| formula | symmetry | lab value | method | ΔEf [eV per atom] |
|---|---|---|---|---|
| Nb4VIr5 | P4/mmm | - | r2SCAN | -0.59 |
| Mn₆O₅F₇ | Amm2 | - | r²SCAN+U | -2.45 |
| ScZnIn₂ | Ama2 | - | r2SCAN | -0.30 |
| Cs3Sm3NpS8 | R-3m | - | r²SCAN+rVV10 | -2.10 |
| Na5LaW4O16 | I41/a | - | r2SCAN | -2.52 |
| Ti₂FeCo | P4/mmm | - | r2SCAN | -0.32 |
| ZnMnO₃ | C2/m | - | r²SCAN+U | -1.73 |
| Pd₅AlSn | P4/mmm | - | r2SCAN | -0.56 |
| Y5Zr3Ni16As12 | P-62m | - | r2SCAN | -0.89 |
| Mn2Co4AlGe | R-3m | - | r2SCAN | -0.33 |
| La7Fe4C9 | C2/m | - | r2SCAN | -0.25 |
| CeZnGa | P6₃/mmc | - | r2SCAN | -0.56 |
| Sr₂GaAl₃ | Pmm2 | - | r2SCAN | -0.36 |
| Zr₂Ga | I4/mcm | formation enthalpy = -160.2 kJ/mol, or -0.5535 eV/atom (powder, high-temperature direct synthesis calorimetry) | r2SCAN | -0.53 |
| CaCuScTe₃ | Cmcm | - | r²SCAN+rVV10 | -1.24 |
| CaSiO₃ | P2₁/c | CaSiO3 (phase not stated): formation enthalpy = -1630 kJ/mol (298 K) | r2SCAN | -3.25 |
| RbYBe₂Br₈ | R-3 | - | r²SCAN+rVV10 | -1.60 |
| Ac₂CuSnO₆ | C2/m | - | r2SCAN | -2.57 |
| RaAu2F12 | P-4m2 | - | r²SCAN+rVV10 | -1.71 |
| Rb₂CuSbCl₆ | Fm-3m | - | r²SCAN+rVV10 | -1.51 |
| Sr₃Pd₂Ag₄ | C2/m | - | r2SCAN | -0.37 |
| BaYNiO₄ | I4mm | - | r²SCAN+U | -2.56 |
| MgCo4P12O36 | P1 | - | r²SCAN+U | -2.25 |
| Zr4AuC2S | P-6m2 | - | r2SCAN | -1.15 |